First-principles data

At the GW (G0W0@PBE) level, rock-salt gallium nitride shows a calculated min. direct gap of 3.561 eV. Measurements on GaN (wurtzite, P63mc) find a band gap of 3.4 eV (at Γ). At the DFT (LDA) level, CdZnSeTe (P3m1) ([11-20] axis strained uniaxially by -0.8%) shows a calculated min. direct gap of 0.483 eV. According to hybrid DFT (HSE06), an isolated sheet of Mg2SiSe6S (both in-plane lattice constants changed by +0.75%) (remark: doubtful: the cells may differ in a second way, such as a distortion that only some of them made, so their differences needn't come from the stated change) has a calculated min. direct gap of 1.934 eV. At the DFT (r2SCAN) level, cubic perovskite sodium niobate shows a calculated min. direct gap of 2.878 eV. In experiments on NaNbO3 (Pbcm), the smallest direct gap is 4.45 eV (295 K, spectroscopic ellipsometry). At the DFT (PBE) level, hieratite (potassium fluorosilicate) shows a calculated min. direct gap of 7.182 eV. Experimentally, K2SiF6 (Fm-3m) has an optical gap of 9.6 eV (powder, 7.3 K, exciton peak in synchrotron VUV luminescence excitation spectrum). According to GFN1-xTB (tight binding), GeSi5 (Cm) (biaxial ε∥ = +1.2%, (001) plane) has a calculated min. direct gap of 0.466 eV. At the HSE06@PBE level, quartz (silica) (P3_221) ([0001] axis strained uniaxially by +2%) shows a calculated min. direct gap of 7.912 eV. Experimentally, unstrained SiO2 (P42/mnm) has an optical gap of 8.75 eV (single crystal, 290 K, optical absorption threshold). At the hybrid DFT (HSE06) level, KMnBi (P4/nmm) shows a calculated min. direct gap of 1.177 eV and a largest atomic spin magnetic moment of 4.403 μ_B. Experimentally, it has an ordered moment of 4.5 μB (for Mn, give or take 0.1, at 8.5 K, by neutron diffraction, on a powder). At the HSE06@PBE level, an isolated sheet of WMoS2Se2 (both in-plane lattice constants changed by +1.5%) shows a calculated min. direct gap of 2.000 eV. At the DFT (PBEsol) level, ScBN2 (P3m1) (under 5 GPa) shows a calculated min. direct gap of 1.799 eV. At the DFT (r2SCAN) level, smithsonite (ZnCO3) (R-3c) (+1.6% biaxial strain in the (0001) plane, other dimensions held) shows a calculated min. direct gap of 5.256 eV. According to r²SCAN+rVV10, Pb3SSe2 (C2/m) (biaxial ε∥ = +3.6%, (001) plane) has a calculated min. direct gap of 0.615 eV. According to DFT (PBE), Zn2SnSiN4 (Pc) has a calculated min. direct gap of 1.202 eV. According to PBEsol+D3(BJ), an isolated sheet of Bi2InSbTe6 has a calculated min. direct gap of 0.894 eV. At the HSEsol level, Cd2Zn3Se4Te (Imm2) (biaxial ε∥ = -3%, (001) plane) shows a calculated min. direct gap of 1.185 eV. According to LDA (VWN), an isolated sheet of VReS4 has a calculated min. direct gap of 1.318 eV. According to hybrid DFT (HSE06), Sc2GaN3 (P-3m1) (in the Sc2InN3 lattice) has a calculated min. direct gap of 3.181 eV. At the r²SCAN+rVV10 level, HfZrGe2O8 (I-4m2) shows a calculated min. direct gap of 4.976 eV. At the DFT (PBEsol) level, BTO (Amm2) (in the PbTiO3 lattice) shows a calculated min. direct gap of 2.724 eV. When unstrained BaTiO3 (tetragonal, P4mm) is measured, the smallest direct gap is 3.05 eV (single crystal, 298 K, from k^2 extrapolation, optical absorption edge). At the HSE06@PBE level, Cd3SSeTe (Imm2) (biaxial ε∥ = +2%, (001) plane) shows a calculated min. direct gap of 1.197 eV. At the hybrid DFT (HSE06) level, ordered Sc0.5In0.5N (P2/m) shows a calculated min. direct gap of 2.526 eV. At the revPBE level, zinc-blende ZnS (F-43m) (biaxial ε∥ = -2.4%, (001) plane) shows a calculated min. direct gap of 2.159 eV. When unstrained ZnS (zincblende, F-43m) is measured, the band gap is 3.66 eV (300 K, direct). At the DFT (PBE) level, a sheet of GaTe shows a calculated min. direct gap of 1.694 eV. According to HSE06@PBE, an isolated sheet of BiSbS3 has a calculated min. direct gap of 1.738 eV.